At the r2SCAN+D3(BJ) level, Sb2S2Se in R-3m shows a calculated band gap of 0.64 eV. Experiment gives Sb2S2Se (alloy, Pnma) a band gap of 1.42 eV (film, optical transmission).
According to rVV10+SOC, MnV2S6 in C2/m (remark: doubtful) has a calculated band gap of 0.00 eV.
At the HSE06+D3(BJ) level, TiSnPtS6 in R3 ((0001) biaxial strain, ε = -2.4%) shows a calculated band gap of 1.59 eV.
According to r2SCAN+SOC, Ga5N4Sb in R3m has a calculated band gap of 0.00 eV.
At the RS-DDH level, HgPtCl6 in C2/m shows a calculated band gap of 3.12 eV.
According to HISS, W3Se2Te4 in P-6m2 (-0.8% uniaxial strain along [0001]) has a calculated band gap of 0.57 eV.
According to hybrid DFT (HSE06), Ta2Ru3VN6 in P-6m2 has a calculated band gap of 0.00 eV.
At the DFT-LDA level, Cu2ZnHfS4 in I-42m (ε_biax = +1.6% in the (001) plane, all other strains zero) shows a calculated band gap of 1.08 eV.
At the hybrid DFT (HSE06) level, CaNiSi2 in P63/mmc shows a calculated band gap of 0.00 eV.
According to hybrid DFT (HSE06), Hf2TaNbC4 in P2/m (in the unit cell of Ti2TaNbC4) has a calculated band gap of 0.00 eV.
According to DFT (r2SCAN), Hf6CdAg5 in Cmm2 has a calculated band gap of 0.00 eV.
At the hybrid DFT (HSE06) level, SmCu2Ge2 in I4/mmm (remark: not the ground state) shows a calculated band gap of 0.00 eV.
At the rSCAN level, Ag3Al2GaSe6 in P31m shows a calculated band gap of 0.97 eV.
At the DFT (r2SCAN) level, Ru4NiPd3Si4 in I-42m shows a calculated band gap of 0.00 eV.
At the AM05 level, Hg5Se2Te3 in I-4m2 (on the lattice of Cd5Se2Te3) shows a calculated band gap of 0.00 eV.
At the hybrid DFT (HSE06) level, Nb3P2 in P4/mbm shows a calculated band gap of 0.00 eV.
At the HSEsol level, ScAgCd2 in Fm-3m ((111) biaxial strain, ε = +0.8%) shows a calculated band gap of 0.00 eV.
According to SCAN0, Li4SrP2 in R-3m has a calculated band gap of 2.56 eV.
According to DFT (r2SCAN), Ti4RhCu in P4/mmm has a calculated band gap of 0.00 eV.
According to PBEsol+DMFT, Sr2Mn2OTe2F2 in I4/mmm (ε_[110] = -1.5%, uniaxial) has a calculated band gap of 3.12 eV.
At the DSH level, SrSnO3 in C2/m shows a calculated band gap of 5.39 eV. As measured, SrSnO3 (Pnma) has a band gap of 4.1 eV.
According to PBEsol+DMFT, V2Cu3Pd3 in C222 (remark: not the ground state) has a calculated band gap of 0.00 eV.
According to DD-r2SCANH, SrZnO2 in Pnma has a calculated band gap of 5.02 eV. Experimentally, SrZnO2 (Pnma) has a band gap of 3.95 eV (nanostructure, optical absorption edge).
According to HISS, Y2N in R-3m has a calculated band gap of 0.00 eV.
At the rVV10 level, Mg3Zr2 in R-3m ((0001) biaxial strain, ε = +3%) shows a calculated band gap of 0.00 eV.
According to HSE06+D3(BJ), HfTeSe4 in C2/m has a calculated band gap of 0.89 eV.
According to DFT-LDA, Ti2Se in P63/mmc (in the unit cell of Ti2Te) has a calculated band gap of 0.00 eV.
According to r2SCANh, Ga2PbBr6 in R3 has a calculated band gap of 3.49 eV.
At the PBE0 level, Cs2Pd2PtSe4 in Fmmm ((010) biaxial strain, ε = -1.5%) shows a calculated band gap of 2.54 eV.
At the DFT (r2SCAN) level, Pd3Al in Pm-3m shows a calculated band gap of 0.00 eV.
At the DFT (PBEsol) level, VTi3C2N2 in P4/mmm shows a calculated band gap of 0.00 eV.
According to hybrid DFT (HSE06), InGa5Sb6 in P31m has a calculated band gap of 0.52 eV.